According to GGA-PBEsol, FePt in R3̄m has a V/N of 14 Å3/atom. As measured, FePt (P4/mmm) has a volume of 13.70 Å³/atom (diffraction).

At the GGA-PBEsol level, NaMg₄Sc in F4̄3m (under uniaxial strain of +1.2% in the [111] direction) shows a V/N of 25 Å3/atom.

According to LDA, Mo₂SSe₂Te in P3m1 has a V/N of 20 Å3/atom.

According to PET-MAD-S 1.6 (machine-learned potential), Sn₄GeS₃Te₂ in Cm (under uniaxial strain of +4.5% in the [010] direction) has a V/N of 28 Å3/atom.

According to r²SCAN, YSc2Al2N5 in R3m has a V/N of 11 Å3/atom.

According to MACE-MPA-0 (machine-learned potential), ThCd₂ in P6/mmm has a V/N of 26 Å3/atom.

According to LDA, IrMn in P4/mmm (+2.4% equibiaxial strain in (001)) has a V/N of 13 Å3/atom. As measured, unstrained IrMn (P4/mmm) has a volume of 13.53 Å³/atom (diffraction).

According to PET-OMat-S (machine-learned potential), ZrMoN₂ in P6̄m2 (P = 5 GPa) has a V/N of 11 Å3/atom.

At the GGA-PBE level, InTe in Fm3̄m shows a V/N of 31 Å3/atom. Experimentally, InTe (Fm-3m) has a volume of 29.22 Å³/atom (diffraction).

At the PET-OMAD-S (machine-learned potential) level, SrC₂N₂Se₂ in C2/c shows a V/N of 20 Å3/atom.

According to GGA-PBE, RuAl₂ in Fddd has a V/N of 14 Å3/atom.

At the CHGNet 0.3.0 (machine-learned potential) level, Fe₂CoCu in P2/m (+2.4% equibiaxial strain in (001)) shows a V/N of 12 Å3/atom.

At the GGA-PBEsol level, MnNi₄Co₅ in P3m1 (under uniaxial strain of -3% in the [11̄00] direction) shows a V/N of 10 Å3/atom.

According to GGA-PBEsol, Y2Se2HI in Pmm2 (-1.5% biaxial strain in the (010) plane) has a V/N of 23 Å3/atom.

According to GGA-PBEsol, δ′-NbN in P6₃/mmc (-1% equibiaxial strain in (101̄0)) has a V/N of 10 Å3/atom. In experiments on unstrained NbN (P63/mmc), the volume is 10.55 Å³/atom (diffraction).

According to GGA-PBEsol, Ti₂MoN₃ in I4/mmm has a V/N of 10 Å3/atom.

According to PET-OMAD-S (machine-learned potential), Hf₄C₃N in Cmmm has a V/N of 12 Å3/atom.

At the rigid-ion Morse (force field) level, GeSi₃O₈ in Cmmm (-1.6% equibiaxial strain in (001)) shows a V/N of 8 Å3/atom.

At the r²SCAN level, HfTi₃N₄ in C2/m shows a V/N of 10 Å3/atom.

At the PET-OMat-S (machine-learned potential) level, MgCdSSe in R3m (under uniaxial strain of +2.4% in the [0001] direction) shows a V/N of 27 Å3/atom.

According to MEAM (force field), hcp Y (+1.2% equibiaxial strain in (0001)) has a V/N of 34 Å3/atom. As measured, unstrained Y (P63/mmc) has a volume of 33.79 Å³/atom (diffraction).

According to PET-OMAD-S (machine-learned potential), pyrite-type RuSe₂ has a V/N of 17 Å3/atom. In the lab, it shows a volume of 17.41 Å³/atom (diffraction).

According to LDA, alpha-Co has a V/N of 10 Å3/atom. When it is measured, the volume is 11.08 Å³/atom (diffraction).

At the r²SCAN+D3(BJ)-ATM level, InGa₂P₃ in P6₃mc shows a V/N of 22 Å3/atom.